Experiment gives unstrained SrTiO3 (cubic perovskite, Pm-3m) a highest zone-centre phonon of 544 cm⁻¹ (single crystal, 300 K, infrared ellipsometry). Within DFT (LDA), cubic SrTiO3 (-3% uniaxial strain along [111]) (remark: without LO-TO splitting) is found to have a highest zone-center phonon of 588 cm⁻¹. B1 LaBi was studied in revPBE (remark: without LO-TO splitting), where its highest zone-center phonon equals 101 cm⁻¹. CdBeSSe (space group P3m1) was studied in PET-MAD-S 1.6+D3(BJ) (machine-learned potential) (remark: without LO-TO splitting), where its highest zone-center phonon equals 530 cm⁻¹. Within PET-MAD-S 1.6+D3(BJ) (machine-learned potential), In6AlAs7 (space group R3m) (remark: without LO-TO splitting) is found to have a highest zone-center phonon of 368 cm⁻¹. Within PET-OMat-S (machine-learned potential), Ag2AuBi (space group F-43m) (remark: without LO-TO splitting) is found to have a highest zone-center phonon of 85 cm⁻¹. MgCdCo4O6 (space group Cm) was studied in CHGNet 0.3.0 (machine-learned potential) (remark: not the ground state; without LO-TO splitting), where its highest zone-center phonon equals 413 cm⁻¹. TaNb2C3 (space group Immm) (+2% biaxial strain in the (001) plane, other dimensions held) was studied in DFT (LDA) (remark: without LO-TO splitting), where its highest zone-center phonon equals 631 cm⁻¹. Within PET-OMAD-S (machine-learned potential), InAl2N2As (space group I-4m2) (remark: without LO-TO splitting) is found to have a highest zone-center phonon of 537 cm⁻¹. CuPt-ordered In2PAs (space group R3m) (-1% uniaxial strain along [0001]) was studied in PET-MAD-S 1.6+D3(BJ) (machine-learned potential) (remark: without LO-TO splitting), where its highest zone-center phonon equals 308 cm⁻¹. Within DFT (PBE), hexagonal NiSe (space group P63/mmc) (remark: without LO-TO splitting) is found to have a highest zone-center phonon of 211 cm⁻¹. InBNP (space group P-6m2) was studied in r²SCAN+rVV10 (remark: without LO-TO splitting), where its highest zone-center phonon equals 743 cm⁻¹. Within PET-OMAD-S (machine-learned potential), Ge11C3 (space group Cm) (remark: without LO-TO splitting) is found to have a highest zone-center phonon of 620 cm⁻¹. TiSiC2 (space group P63mc) (+3% biaxial strain in the (0001) plane) was studied in PET-MAD-S 1.6 (machine-learned potential) (remark: without LO-TO splitting), where its highest zone-center phonon equals 811 cm⁻¹. In experiments on unstrained CuCl (F-43m), the highest zone-centre phonon is 166 cm⁻¹ (4.2 K, inelastic neutron scattering). Within DFT (PBEsol), wurtzite CuCl (-3% biaxial strain in the (0001) plane) (remark: without LO-TO splitting) is found to have a highest zone-center phonon of 291 cm⁻¹. Within PET-OMat-S (machine-learned potential), Au3In2Bi (space group C2/m) (remark: without LO-TO splitting) is found to have a highest zone-center phonon of 129 cm⁻¹. Within SevenNet-l3i5 (machine-learned potential), Ge2SSe (space group P4/nmm) (remark: without LO-TO splitting) is found to have a highest zone-center phonon of 268 cm⁻¹. Within GFN1-xTB (tight binding), Ga2AlAs3 (space group Imm2) (+0.8% biaxial strain in the (001) plane) (remark: without LO-TO splitting) is found to have a highest zone-center phonon of 319 cm⁻¹. WP (space group P-6m2) (-3% biaxial strain in the (0001) plane) was studied in DFT (PBEsol) (remark: without LO-TO splitting), where its highest zone-center phonon equals 429 cm⁻¹. FeRu (space group Pm-3m) was studied in PET-OMat-S (machine-learned potential) (remark: not the ground state; without LO-TO splitting), where its highest zone-center phonon equals 201 cm⁻¹. Within PET-OMat-S (machine-learned potential), MnSiO4 (space group Cmmm) (remark: not the ground state; without LO-TO splitting) is found to have a highest zone-center phonon of 812 cm⁻¹. CdHgSe2 (space group P-4m2) (-1.5% biaxial strain in the (001) plane) was studied in PET-OMat-S (machine-learned potential) (remark: without LO-TO splitting), where its highest zone-center phonon equals 166 cm⁻¹. ThGeS (space group I4/mmm) was studied in DFT (r2SCAN) (remark: without LO-TO splitting), where its highest zone-center phonon equals 260 cm⁻¹. Within rVV10, rhombohedral CrI3 (remark: without LO-TO splitting) is found to have a highest zone-center phonon of 236 cm⁻¹. LiPdIn2 (space group Fm-3m) was studied in DFT (PBEsol) (remark: without LO-TO splitting), where its highest zone-center phonon equals 314 cm⁻¹. Experiment gives AlN (F-43m) a highest zone-centre phonon of 646 cm⁻¹ (film, infrared spectroscopic ellipsometry). Within PBEsol+D3, AlN (space group Fm-3m) (-1% uniaxial strain along [111]) (remark: without LO-TO splitting) is found to have a highest zone-center phonon of 499 cm⁻¹. In experiments on InAs (P63mc), the highest zone-centre phonon is 217.2 cm⁻¹ (nanostructure, 78 K, Raman scattering). Within PET-OMAD-S (machine-learned potential), wurtzite InAs (remark: without LO-TO splitting) is found to have a highest zone-center phonon of 209 cm⁻¹. Within DFT (LDA), GeS (space group R3m) (remark: without LO-TO splitting) is found to have a highest zone-center phonon of 187 cm⁻¹. Experimentally, unstrained ZnS (F-43m) has a highest zone-centre phonon of 278 cm⁻¹ (at 16 K, by Raman scattering). Within DFT (r2SCAN), 8H-ZnS (space group P63mc) (+1.5% uniaxial strain along [0001]) (remark: without LO-TO splitting) is found to have a highest zone-center phonon of 337 cm⁻¹. MgZn2O3 (space group P3m1) (-2% biaxial strain in the (0001) plane) was studied in rigid-ion Morse (force field) (remark: without LO-TO splitting), where its highest zone-center phonon equals 718 cm⁻¹. Ti3AlN (space group Pm-3m) (at 6 GPa) was studied in PET-MAD-S 1.6 (machine-learned potential) (remark: without LO-TO splitting), where its highest zone-center phonon equals 705 cm⁻¹. Within PET-MAD-S 1.6 (machine-learned potential), In6SbAs2P3 (space group P31m) (remark: without LO-TO splitting) is found to have a highest zone-center phonon of 304 cm⁻¹. Within SevenNet-l3i5 (machine-learned potential), Mn3Co2Pt5 (space group P2/m) (remark: without LO-TO splitting) is found to have a highest zone-center phonon of 275 cm⁻¹.